DFT results

## Zn₄Cd₂S₃TeSe₂ (space group #8)
Stillinger-Weber (force field) results
V/N: 23.8 Å³/atom

## HfTiO4 (space group I-4m2), (100) surface, 9.7 Å film
HSE results
theoretical band gap: 3.84 eV
experiment: HfTiO4 (orthorhombic, Pbcn): optical gap = 3.42 eV (nanostructure, nanocrystalline sputtered film, allowed indirect transition, optical transmission)

## aluminum(III) oxide (Al₂O₃) (space group #148)
revTPSS results
theoretical widest band gap in the vicinity of the Fermi level: 6.234 eV
theoretical gap between the highest occupied and lowest unoccupied levels: 6.234 eV
experiment: Al2O3 (R-3c): band gap = 9.0 eV

## MoSeTe (space group P21/m)
r2SCAN+D3(BJ) results
DOS within ~0.4 eV of EF: 0.307 states/eV per atom

## SiGe₇ (space group #35), Mn on the Ge site (site 4 of 4), (110)-oriented, in-plane biaxial strain of -1%, 1 of 28 sites doped
GGA-PBEsol results
a-axis length: 7.913 Å
lattice parameter b: 8.048 Å
cell length c: 5.595 Å
average nearest-neighbor distance at the 4-coordinate dopant site: 2.384 Å
change in cell volume per atom: 0.212 %

## YKS₂(112̄0) surface (space group #166), film 4.1 angstroms in thickness
r²SCAN results
ionization potential: 5.56 eV

## PtTiSi₂(100) surface (space group #31), film 4.0 angstroms in thickness
PET-MAD-S 1.6 (machine-learned potential) results
surface energy γ: 1.30 J/m^2

## GaInSeTe (space group #8)
HSE06@PBE results
theoretical band gap: 0.63 eV

## MoPt2-type Ni₂V(001) surface, film 18.8 angstroms in thickness
GGA-PBE results
DOS within ~0.2 eV of EF: 1.089 states/eV per atom

## Ni₃Fe₂Mn(110) surface (space group #47), film 6.1 angstroms in thickness
GGA-PBEsol results
magnetic moment per atom: 1.84 Bohr magnetons per atom

## Zr₂SiGe(100) surface (space group #31), film 7.6 angstroms in thickness
GGA-PBEsol results
average nearest-neighbor distance ⟨dNN⟩: 2.582 Å
film thickness measured between the outermost atomic centers: 5.957 Å
shortest interatomic distance: 2.467 Å

## tetragonal zinc(II) fluoride, Al on the Zn site, sublattice concentration 1/8
r²SCAN results
remark: doubtful
substitutional energy: -2.01 eV

## Sb₃AsSe₃ (space group #160), neutral Se-on-Sb antisite defect, relative to the pure elements, supercell of 28 atoms
r²SCAN results
remark: doubtful: it includes the strain energy of another functional's geometry
E_f: 0.67 eV

## Cd₂I₃Cl (space group #166), two-dimensional structure, 3-layer slab
r2SCAN+D3(BJ) results
E_vac − E_CBM: 4.16 eV

## WPdSi (space group P-62m)
LDA results
V/N: 13.9 Å³/atom

## Ta2Br5Cl3 (space group Cm)
r2SCAN+SOC results
electron band mass: 1.94 m_e

## 3R-indium(II) selenide, two-dimensional structure, 3-layer slab
PBE+D3(BJ) results
E_vac − E_CBM: 4.71 eV
experiment: InSe (layered, R3m): electron affinity = 4.45 eV (few layers)

## LiBGeO4 (space group I-4), (100) surface, 6.8 Å film
GGA-PBE results
ionization potential: 5.88 eV

## NbTaLiNaO₆ (space group #5)
GGA-PBEsol results
V/N: 12.9 Å³/atom

## SrCaO₄(100) surface (space group #97), film 4.9 angstroms in thickness
PBE0@PBE results
theoretical band gap: 5.00 eV

## Al₃GaSb₄(112̄0) surface (space group #160), film 11.0 angstroms in thickness
GGA-PBE results
ionization potential: 4.75 eV

## NiPtSi₂(110) surface (space group #99), film 4.6 angstroms in thickness
GGA-PBEsol results
work function: 5.00 eV

## GdYAl2O6 (space group R32)
PW91 results
maximum local spin moment: 6.919 μB

## BiLaSr(100) surface (space group #139), film 4.9 angstroms in thickness
GGA-PBE results
work function: 2.73 eV

## rock-salt MgS (space group Fm-3m), (110) surface, 11.0 Å film
HSE06@PBE results
ionization potential: 5.80 eV

## nickel orthogermanate (Ni₂GeO₄) (space group #227)
LDA results
maximum local spin moment: 1.528 μB
experiment: ordered moment = 2.2 μB (cubic, for Ni, 4.2 K)

## NiFeYSi₂(100) surface (space group #119), film 7.7 angstroms in thickness
GGA-PBE results
remark: doubtful: it includes the strain energy of another functional's geometry
surface energy γ: 2.04 J/m^2

## NbW₃C₃ (space group #8)
GGA-PBEsol results
DOS within ~0.4 eV of EF: 0.349 states/eV per atom

## TaNbN (space group P31m), As substituting for N (site 1 of 2), 1 in 9
r²SCAN results
a-axis length: 5.398 Å
cell length c: 5.007 Å
average nearest-neighbor distance at the 6-coordinate dopant site: 2.396 Å
change in cell volume per atom: 4.766 %

## tetragonal BaFe2As2 (space group I4/mmm), P substituting for As, 1 in 10
vdW-DF-cx results
DOS within ~0.4 eV of EF: 0.781 states/eV per atom

## Li2TaNbO6 (space group R3)
GGA-PBEsol results
V/N: 10.5 Å³/atom

## InGa3B2P6 (space group P3m1)
r²SCAN results
theoretical widest band gap in the vicinity of the Fermi level: 0.403 eV
theoretical gap between the highest occupied and lowest unoccupied levels: 0.403 eV